DFT results

- PbSeO3 (R3m): HSE06, on the structure from r2SCAN+rVV10, of the electrons alone, at long wavelengths HSE06 birefringence 0.158, index of refraction calculated with HSE06 2.045 [expt.: PbSeO3 (P21/m): refractive index = 2.14 (mineral optics)]
- Li3Zr4Pt4In3Sn (R3m): HSE06, on the structure from r2SCAN+rVV10, of the electrons alone, at long wavelengths HSE06 birefringence 0.003, index of refraction calculated with HSE06 3.995